With GGA-PBEsol, we obtain for PtTiGa in P63/mmc a volume per atom of 15.1 Å³ per atom.
With PET-OMat-S+D3(BJ) (machine-learned potential), we obtain for Sc2GaAlN4 in C2/m (at 8 GPa) a volume per atom of 9.7 Å³ per atom.
With optB88-vdW, we obtain for ZrNbP in #139 a volume per atom of 17.4 Å³ per atom. In experiments on ZrNbP (Pnma), the volume is 17.08 Å³/atom (diffraction).
Calculations on K$_2$CaMgP$_2$ in #115 with r²SCAN yield a volume per atom of 27.9 Å³ per atom.
Calculations on TiW2O8 in C2/m with rVV10 yield a volume per atom of 14.0 Å³ per atom.
Calculations on L12 MnPt$_3$ (ε$_{biax}$ = +1% in the (111) plane) with r²SCAN yield a volume per atom of 15.1 Å³ per atom. Measurements on unstrained MnPt3 (Pm-3m) find a volume of 14.83 Å³/atom (diffraction).
Calculations on BaSrAlGe in #38 with DFT-LDA yield a volume per atom of 31.1 Å³ per atom.
Calculations on YTiIr2Al in I-4m2 with r2SCAN+rVV10 yield a volume per atom of 18.3 Å³ per atom.
With r²SCAN, we obtain for In$_7$P$_3$AsSb$_3$ in #160 a volume per atom of 30.1 Å³ per atom.
With GGA-PBEsol, we obtain for YHf$_2$B$_6$ in #191 a volume per atom of 10.4 Å³ per atom.
Calculations on LiN$_3$ in #166 with r²SCAN yield a volume per atom of 10.8 Å³ per atom.
Calculations on MgCd2C3N6 in C2/m with r²SCAN yield a volume per atom of 12.4 Å³ per atom.
Calculations on Ti6PdPt in Pm-3 (+2.25% biaxial strain in the (110) plane) with PET-OMat-S (machine-learned potential) yield a volume per atom of 16.4 Å³ per atom.
Calculations on GeSi$_7$ in #215 (+2.4% [111] uniaxial strain) with GFN1-xTB (tight binding) yield a volume per atom of 22.6 Å³ per atom.
Calculations on Ca$_3$Sn in #221 with r²SCAN yield a volume per atom of 31.2 Å³ per atom.
Calculations on Ca$_4$SrO$_5$ in #87 with rigid-ion Morse (force field) yield a volume per atom of 14.3 Å³ per atom.
With r2SCAN+D3(BJ), we obtain for HfTaTiSi6 in P2 a volume per atom of 14.5 Å³ per atom.
Calculations on Ba$_2$MgInZn$_2$Ga$_4$ in #21 with CHGNet 0.3.0 (machine-learned potential) yield a volume per atom of 24.6 Å³ per atom.
With GGA-PBEsol, we obtain for La$_6$Te$_4$SO in #12 (at p = 4 GPa) a volume per atom of 26.7 Å³ per atom.
Calculations on NbW in Cmmm with GGA-PBEsol yield a volume per atom of 16.4 Å³ per atom.
Calculations on Y$_2$PtAu in #225 with DFT-LDA yield a volume per atom of 20.8 Å³ per atom.
Calculations on MoV in #221 with MS2 yield a volume per atom of 14.3 Å³ per atom.
Calculations on In$_4$GaPSb$_4$ in #160 with HSE yield a volume per atom of 32.1 Å³ per atom.
Calculations on Pt$_2$CuAu in #139 with PET-OMAD-S (machine-learned potential) yield a volume per atom of 14.6 Å³ per atom.
With PET-OMAD-S+D3(BJ) (machine-learned potential), we obtain for MgZnHgO3 in P2/m (+1% uniaxial strain along [001]) a volume per atom of 11.6 Å³ per atom.
With r²SCAN, we obtain for Tl$_2$PtIBr$_5$ in #107 a volume per atom of 32.2 Å³ per atom.
Calculations on BaZrF6 in Cmme with r2SCAN+D3(BJ) yield a volume per atom of 14.8 Å³ per atom. Experimentally, it has a volume of 15.02 Å³/atom (293 K, diffraction).
Calculations on MnHgCl$_2$ in #12 (ε$_{biax}$ = +0.8% in the (010) plane) with SevenNet-0 (machine-learned potential) (remark: doubtful: it relaxed to a cell whose proportions differ from the given one's by over 8%) yield a volume per atom of 31.4 Å³ per atom.
Calculations on LuSc$_3$Ti$_2$Co$_6$ in #8 with r²SCAN (remark: doubtful) yield a volume per atom of 15.0 Å³ per atom.
Calculations on Ti$_2$Rh in #139 (-3% [001] uniaxial strain) with HSE yield a volume per atom of 14.9 Å³ per atom.
Calculations on Sr$_2$YBiO$_6$ in #12 with MACE-MPA-0 (machine-learned potential) yield a volume per atom of 15.5 Å³ per atom.
Calculations on NaAgCdSiO$_4$ in #82 with r²SCAN yield a volume per atom of 13.8 Å³ per atom.